First-principles data

* rock-salt PbTe (Fm-3m): r2SCAN0 bulk modulus B 44 GPa [measured: bulk modulus 38.9 GPa (6-coordinated)]
* bismuthinite (Bi2S3) (Pnma): r2SCAN+D4 bulk modulus B 34 GPa [measured: bulk modulus 36.6 GPa]
* AlB2-type chromium diboride: r2SCANh, Reuss's bound, as under hydrostatic pressure bulk modulus B 211 GPa [measured: bulk modulus 228 GPa]
* fcc metallic silver: MS2 bulk modulus B 118 GPa [measured: bulk modulus 103.6 GPa]
* hexagonal close-packed technetium: DFT-HSE06 bulk modulus B 343 GPa [measured: bulk modulus 281 GPa]
* zinc aluminate spinel: B3LYP bulk modulus B 202 GPa [measured: bulk modulus 208.5 GPa (gahnite, adiabatic, Brillouin scattering)]
* A15 trivanadium silicide: revTPSS bulk modulus B 213 GPa [measured: bulk modulus 177 GPa]
* rocksalt ytterbium(II) selenide: r2SCAN+D3 bulk modulus B 59 GPa [measured: bulk modulus 61 GPa (298 K)]
* orthorhombic magnesium ferrite (Imma, #74): r2SCAN+U bulk modulus B 184 GPa [measured: MgFe2O4 (spinel, Fd-3m): bulk modulus 170.5 GPa (300 K, powder XRD equation of state)]
* rocksalt europium monotelluride (Fm-3m, #225): AM05 bulk modulus B 37 GPa [measured: bulk modulus 40 GPa (298 K)]
* bcc elemental sodium: optB86b-vdW bulk modulus B 8 GPa [measured: bulk modulus 6.42 GPa]
* AlB2-type scandium diboride (P6/mmm, #191): revTPSS bulk modulus B 199 GPa [measured: bulk modulus 196 GPa (powder, high-pressure X-ray diffraction)]
* spodumene (LiAlSi2O6): r2SCAN0 bulk modulus B 155 GPa [measured: bulk modulus 145 GPa (resonant ultrasound spectroscopy)]
* tetragonal CeRhIn5 (P4/mmm, #123): r2SCAN+D4 bulk modulus B 77 GPa [measured: bulk modulus 78.4 GPa (tetragonal HoCoGa5 type, powder, 295 K, high-pressure x-ray diffraction)]
* NaCaB5O6(OH)6·5H2O (P-1): HSEsol bulk modulus B 41 GPa
* scheelite-type lead tungsten oxide (I41/a, #88): optB88-vdW bulk modulus B 73 GPa [measured: bulk modulus 67 GPa]